{"formula": "CuVMoTeO8", "sg": "No. 2", "xc": "HSE06 hybrid DFT", "calculated direct band gap [eV]": 1.94}
{"formula": "SrCa3Mn8O16", "sg": "Pm", "xc": "r²SCAN+U", "calculated direct band gap [eV]": 2.34}
{"formula": "CuZn5S5Cl", "sg": "Pmc21", "xc": "HSE06 hybrid DFT", "calculated direct band gap [eV]": 2.15}
{"formula": "silicon monophosphide", "sg": "No. 12", "xc": "HSE06 hybrid DFT", "calculated direct band gap [eV]": 2.30, "theoretical density [g/cm^3]": 2.07, "energy relative to the most stable decomposition products [meV/atom]": -66, "lab value": "SiP (Cmc21): band gap = 1.71 eV, density = 2.4 g/cm³ (powder)"}